We ran DFT-r2SCAN on Y₃CuPd₂In₃ (#174) and found that its density ρ is 7.611 g/cc, its average nearest-neighbor distance ⟨dNN⟩ is 2.863 Å, its a-axis lattice constant is 7.622 Å, its unit-cell edge length c is 3.850 Å, its mean Cu–neighbor distance (9 nearest neighbors) is 2.955 Å and its mean Pd–neighbor distance (9 nearest neighbors) is 2.920 Å. We ran DFT-PBEsol on cesium bismuth bromide perovskite (-3% biaxial strain in the (0001) plane) (remark: without LO-TO splitting) and found that its maximum zone-center phonon frequency (no LO-TO splitting) is 193 cm^-1. Experimentally, unstrained Cs3Bi2Br9 (vacancy-ordered layered perovskite, P-3m1) has a highest zone-centre phonon of 190 cm⁻¹ (300 K, Raman spectroscopy). When Ga₂B₅As₂Sb₅ (#160) is calculated with DFT-PBEsol, the N(E) within ~0.4 eV of EF is 0.172 states/eV per atom. We ran DFT-PBEsol on TaCuSi2 (P4/nmm) and found that its ΔHf is -0.43 eV per atom. When LaY2Cd3 (P-3m1) is calculated with PET-MAD-S 1.6 (machine-learned potential), the volume per atom is 27.4 Å³/atom. When AlB4As5 (R3m) is calculated with DFT (LDA), the ΔHf is 0.00 eV per atom. We ran r2SCAN+D3(BJ)-ATM+SOC on PtSSe (#12) (-1.2% biaxial strain in the (100) plane) and found that its strain-induced change in total energy is 3.875 meV/atom and its mean in-plane stress σ∥ (positive = tensile) is -2.418 GPa. We ran PET-OMAD-S (machine-learned potential) on CdHgZn₃Te₅ (#160) and found that its wavenumber of the lowest-lying optical phonon at the Brillouin zone centre (negative if imaginary) is 19.50 cm^-1. When Ir₂Pt (#71) is calculated with DFT-PBEsol, the N(E) within ~0.2 eV of EF is 1.226 states/eV per atom, the mean Fermi speed is 4.572 10⁵ m/s, the modulus of rigidity (Hill average) is 178.6 GPa, the Young's modulus (Voigt–Reuss–Hill average) is 458.8 GPa, the polycrystalline Poisson's ratio ν (Hill average) is 0.284 and the longitudinal wave velocity of the polycrystalline aggregate is 5.154 km s⁻¹. We ran DFT-HSE06 on NiAgCu₃Al₂ (#8) and found that its theoretical band-gap energy is 0.00 eV. We ran optB86b-vdW on ZrPt2S3Se3 (P3m1) and found that its ΔHf is -0.75 eV per atom. When S (sulfur) (#67) (at 8 GPa) is calculated with rev-vdW-DF2 (remark: without LO-TO splitting), the maximum zone-center phonon frequency (no LO-TO splitting) is 731 cm^-1. Experiment gives S (orthorhombic (rhombic), Fddd) at ambient pressure a highest zone-centre phonon of 473 cm⁻¹ (polycrystal, 300 K, Raman-active Ag internal mode, Raman scattering). We ran DFT-HSE06 on NbVRu₂ (#123) and found that its bulk modulus K is 267 GPa. We ran DFT-PBEsol on Ti2Zr2BiSb (Cmcm) and found that its N(E) within ~0.4 eV of EF is 0.973 states/eV per atom and its ω_max(Γ) of the simulation cell is 258.0 cm^-1. When VRuPtAu (#47) is calculated with rev-vdW-DF2, the net magnetic moment μ is 0.12 μ_B/atom. We ran SevenNet-l3i5 (machine-learned potential) on Hf₂Zr₄Ni₃Ru₃ (#139) (remark: doubtful: the cell and its end members may not have kept one structure) and found that its mixing energy relative to HfZr₂Ru₃ and HfZr₂Ni₃ in the P4/mmm structure is 40.89 meV/atom. When ZnO (zinc oxide) (#156) is calculated with DFT-HSE06, the volume per atom is 11.9 Å³/atom. In the lab, ZnO (P63mc) shows a volume of 11.90 Å³/atom (293 K, diffraction). We ran DFT-HSE06 on Ti4TaCu3 (P4/mmm) and found that its ΔHf is 0.04 eV per atom. We ran MACE-MPA-0 (machine-learned potential) on CrCuTe4 (P2/m) (+3% biaxial strain in the (100) plane, other dimensions held) and found that its wavenumber of the lowest-lying optical phonon at the Brillouin zone centre (negative if imaginary) is 45.17 cm^-1. When NaLi₂Nb₃O₆ (#8) is calculated with DFT-PBEsol, the ⟨ε∞⟩ is 8.222 and the mean long-wavelength refractive index is 2.867. We ran DFT-PBEsol on HfSiSe₄ (#141) and found that its wavenumber of the lowest-lying optical phonon at the Brillouin zone centre (negative if imaginary) is -41.50 cm^-1. When AlNb4 (C2/m) is calculated with DFT-HSE06, the N(E) within ~0.2 eV of EF is 0.829 states/eV per atom. When Hf₄SnC₂Se (#187) is calculated with DFT-PBEsol, the wavenumber of the lowest-lying optical phonon at the Brillouin zone centre (negative if imaginary) is 63.90 cm^-1, the phonon-limited in-plane resistivity ρab at 300 K is 16.49 μΩ-cm, the λe-ph is 0.378 and the electron mean free path at 300 K is 9.067 nm. When Cu₄Sn₂Se₃STe₂ (#1) is calculated with DFT (LDA), the volume per atom is 23.3 Å³/atom. We ran PET-OMat-S (machine-learned potential) on Ti₂PtAl₃ (#166) and found that its wavenumber of the lowest-lying optical phonon at the Brillouin zone centre (negative if imaginary) is 87.18 cm^-1. We ran DFT-HSE06 on BaAg₂GeS₂Te₂ (#5) and found that its theoretical direct band gap is 1.262 eV. When Si₅C₃ (#38) (at 8 GPa) is calculated with GFN1-xTB (tight binding), the theoretical band-gap energy is 0.00 eV. When ScGaAl2N4 (Cm) (-3% uniaxial strain along [001]) is calculated with DFT-PBEsol, the volume per atom is 11.5 Å³/atom. We ran PBEsol+D3 on CaMg₂Bi₂ (#164) and found that its theoretical direct band gap is 0.460 eV. When Ba₂Bi₂O₂S₃ (#12) is calculated with DFT-HSE06, the mean S–neighbor distance (2 nearest neighbors) is 2.827 Å. We ran EAM (force field) on Ni₂CuAl (#123) (remark: doubtful: it relaxed to a cell whose proportions differ from the given one's by over 8%) and found that its c44 is 48.58 GPa, its polycrystalline Poisson's ratio ν (Hill average) is 0.289, its longitudinal wave velocity of the polycrystalline aggregate is 3.934 km s⁻¹, its polycrystalline shear wave velocity is 2.144 km s⁻¹ and its θD^el is 307.1 K. When TiFe₅ (#65) is calculated with DFT-PBEsol (remark: doubtful: it relaxed to a cell whose proportions differ from the given one's by over 8%), the volume per atom is 11.4 Å³/atom.